r2SCAN predicts that Se_As (site 4 of 8) in In₃Ga₂Al₃As₈ [Cm, no. 8] (1 of 24 replaced) has a lattice constant a of 7.180 angstrom, a lattice parameter b of 4.142 angstrom, a cell length c of 27.09 angstrom, a ⟨d⟩ from the doped site to its 4 NNs of 2.605 angstrom and a volume change per atom of 0.844 %.
r2SCAN gives Tl6SI4 [P4/mnc] a lattice constant a of 9.333 angstrom and a cell length c of 9.801 angstrom. In experiments on Tl6SI4 (P4/mnc), a = 9.176, c = 9.588 Å (293 K, diffraction).
HISS predicts that a sheet of In7GaSe8 [R3m] (1 layer) has a calculated electronic band gap of 2.66 eV.
HSE03 gives HfTaSe₃Te [P3m1, no. 156] an electronic DOS in a window of about ±0.4 eV centered on the Fermi energy of 0.326 states/eV per atom.
rVV10 predicts that a 2D sheet of CuAsO₂ [P1̄, no. 2] (1-layer) has a CBM effective mass of 1.20 m₀.
r2SCAN gives Mg₂YAu(110) [Cmcm, no. 63] (12.1 Å thin film) an electronic DOS in a window of about ±0.2 eV centered on the Fermi energy of 0.630 states/eV per atom.
PET-OMat-S (machine-learned potential) predicts that Gd6AsO8 [P3] (middle pair) (remark: doubtful: the cells may differ in a second way, such as a distortion that only some of them made, so their differences needn't come from the stated change) has a pair interaction energy (negative = attractive) of -2.917 eV.
HSE06 predicts that neutral Cd_Zn in Mg₂CdZn₂Se₅ [I4̄m2, no. 119] (pure-element reservoirs, 30-atom supercell) (remark: doubtful: it includes the strain energy of another functional's geometry) has a defect formation energy of 0.24 eV.
r2SCAN gives Ir_Co (site 2 of 3) in Co₃NiSi₂ [Pmn2₁, no. 31] (1 of 12 replaced) an electronic DOS in a window of about ±0.4 eV centered on the Fermi energy of 0.469 states/eV per atom, a spin polarization near the Fermi level of -24.33 %, a total spin magnetic moment of the cell of 9.716 Bohr magnetons and a largest single-site spin moment (m_max) of 1.182 Bohr magnetons.
r2SCAN gives the (100) surface of Bi3Sb2Te2 [C2/m] (7.2 Å film) a work function Φ of 3.87 eV.
r2SCAN predicts that the (101) surface of AgAl4 [I4/mmm] (5.7 Å film) has a surface energy of 0.93 J m-2.
r2SCAN predicts that the (101) surface of ThCr2Si2-type BaRu2As2 [I4/mmm] (7.8 Å film) has a calculated electronic band gap of 0.00 eV. Experimentally, bulk BaRu2As2 (I4/mmm) has a band gap of 0 eV (a metal, no gap).
PET-OMat-S (machine-learned potential) gives V2Al3 [P4132] a bulk modulus of 127 GPa.
r2SCAN+D3(BJ) predicts that AcZnPO(100) [P4/nmm, no. 129] (10.2 Å thin film) has an ionization energy of 3.88 eV.
HSE06 gives La₂ScZn(110) [P4mm, no. 99] (7.5 Å thin film) a calculated electronic band gap of 0.00 eV.
PBEsol gives Ru₄CuAl₅ [P4/mmm, no. 123] an electronic DOS in a window of about ±0.2 eV centered on the Fermi energy of 0.570 states/eV per atom, an arithmetic mean of the Voigt and Reuss shear moduli of 104.7 GPa, a Young's modulus (Voigt–Reuss–Hill average) of 266.7 GPa, a single-crystal elastic constant C11 of 301.1 GPa, a single-crystal elastic constant C12 of 151.6 GPa and a single-crystal elastic constant C13 of 134.0 GPa.
HSE06 predicts that FrCrSe₂(112̄0) [R3̄m, no. 166] (7.7 Å thin film) has a net spin moment of 0.75 Bohr magnetons per atom.
r2SCAN gives Ge_Sb (site 3 of 3) in InAl₅As₃Sb₃ [P3m1, no. 156] (1 of 9 replaced) (remark: doubtful) a ΔE_sub of 0.61 eV.
PBEsol predicts that KGaH₂ [Cmcm, no. 63] has an arithmetic mean of the Voigt and Reuss shear moduli of 12.45 GPa, a Young's modulus (Voigt–Reuss–Hill average) of 31.16 GPa, a ν_VRH of 0.251, an aggregate compressional wave velocity V_P of 3.784 km s⁻¹ and a transverse elastic wave velocity in the polycrystal of 2.181 km s⁻¹.
CAM-B3LYP predicts that Mg_Ga (site 1 of 2) in ε-gallium selenide (1 of 16 replaced) (remark: doubtful) has a total spin magnetic moment of the cell of 0.500 Bohr magnetons and a largest single-site spin moment (m_max) of 0.110 Bohr magnetons.
HSE06 predicts that Gd_Sc in wolframite-type scandium tantalate (1 of 4 replaced) (remark: doubtful: it includes the strain energy of another functional's geometry) has a ΔE_sub of 0.46 eV.
PBEsol gives Al substituting for Zn (site 4 of 5) in Sr2PtZn7 [C222] (1 in 21) an electronic DOS in a window of about ±0.4 eV centered on the Fermi energy of 0.449 states/eV per atom.
HSE06 gives neutral Te_Hg (next to 4 Se) in MgHg₃Se₂Te₂ [Pmm2, no. 25] (pure-element reservoirs, 32-atom supercell) (remark: doubtful: it includes the strain energy of another functional's geometry) a defect formation energy of 1.72 eV.
PBEsol+SOC predicts that Heusler TmPd₂Sn(110) (4.7 Å thin film) has a net spin moment of 0.28 Bohr magnetons per atom.
HSE06 gives the (110) surface of Sc5Pd4Zn [P4/mmm] (9.2 Å film) a calculated electronic band gap of 0.00 eV.
LDA predicts that Sb_Pb in HPb₂PF₁₀ [P1̄, no. 2] (1 of 4 replaced) (remark: doubtful: it includes the strain energy of another functional's geometry) has a ΔE_sub of 2.95 eV.
vdW-DF3-opt1 gives YPt₂Pd₃(0001) [R3̄m, no. 166] (21.1 Å thin film) a work function Φ of 4.43 eV.
HSE06 predicts that Ta₉Mo [C2/m, no. 12] has a formation energy of -0.04 eV per atom.
r2SCAN predicts that UFe₈Al₄ [C2/m, no. 12] (remark: doubtful) has an electronic DOS in a window of about ±0.4 eV centered on the Fermi energy of 0.737 states/eV per atom, a spin polarization near the Fermi level of -37.93 % and a largest single-site spin moment (m_max) of 2.502 Bohr magnetons.
PBEsol gives Ti_Cr in KCrS₂ (potassium chromium disulfide) [R3m, no. 160] (1 of 7 replaced) (remark: doubtful: the cell isn't fully relaxed) a total spin magnetic moment of the cell of 17 Bohr magnetons and a largest single-site spin moment (m_max) of 2.782 Bohr magnetons.
PBEsol predicts that BaInAlTe₄(100) [P4/nbm, no. 125] (12.8 Å thin film) has an electron affinity χ of 4.22 eV.
HSE06 gives Sc₂PdCu₂(110) [I4/mmm, no. 139] (11.6 Å thin film) (remark: doubtful: it includes the strain energy of another functional's geometry) a surface energy of 1.31 J m-2.